{"formula": "Ni3Mg", "sg": "I4/mmm, tetragonal", "case": "with the lattice vectors of Pd3Mg", "xc": "PBEsol+DMFT", "theoretical bandgap energy [eV]": 0.0}
{"formula": "LaAlO", "sg": "P4/nmm, tetragonal", "xc": "PBEsol", "theoretical bandgap energy [eV]": 0.0}
{"formula": "Ba3Sc2Cu2O5S2", "sg": "I4/mmm, tetragonal", "case": "+1% equibiaxial strain in (110), other strain components zero", "xc": "HSE06", "theoretical bandgap energy [eV]": 3.0, "experiment": "unstrained Ba3Sc2Cu2O5S2 (I4/mmm): band gap = 3.27 eV (powder, diffuse reflectance)"}
{"formula": "In4Al2P5As", "sg": "P3m1, trigonal", "case": "+0.8% biaxial strain parallel to (0001)", "xc": "HSE06", "theoretical bandgap energy [eV]": 1.6}
{"formula": "Fr3HI2", "sg": "P-3m1, trigonal", "xc": "HLE17", "theoretical bandgap energy [eV]": 3.9}
{"formula": "In2Tl2Al3Sb7", "sg": "R3m", "xc": "PBEsol", "theoretical bandgap energy [eV]": 0.0}
{"formula": "Ge3SiC4", "sg": "P-6m2", "xc": "HSE06", "theoretical bandgap energy [eV]": 2.3}
{"formula": "Na2Sn3GeTe6", "sg": "C2/m, monoclinic", "case": "with the lattice vectors of Ag2Sn3GeTe6", "xc": "r²SCAN", "theoretical bandgap energy [eV]": 0.0}
{"formula": "HfZrTaSe6", "sg": "P3m1, trigonal", "case": "-0.5% biaxial strain parallel to (0001)", "xc": "HSE06+D3(BJ)", "theoretical bandgap energy [eV]": 0.0}
{"formula": "PbCd3S3Se", "sg": "R3m", "case": "at 6 GPa", "xc": "PBEsol+D3(BJ)", "theoretical bandgap energy [eV]": 1.2}
{"formula": "La2AsN", "sg": "P4/mmm, tetragonal", "xc": "HSEsol", "remark": "doubtful: the gap is so narrow that the bands may be crossed or inverted", "theoretical bandgap energy [eV]": 0.1}
{"formula": "NaLiBeGeSe4", "sg": "I-4", "case": "+1% uniaxial strain along [001], other dimensions held", "xc": "SCAN0", "theoretical bandgap energy [eV]": 4.0}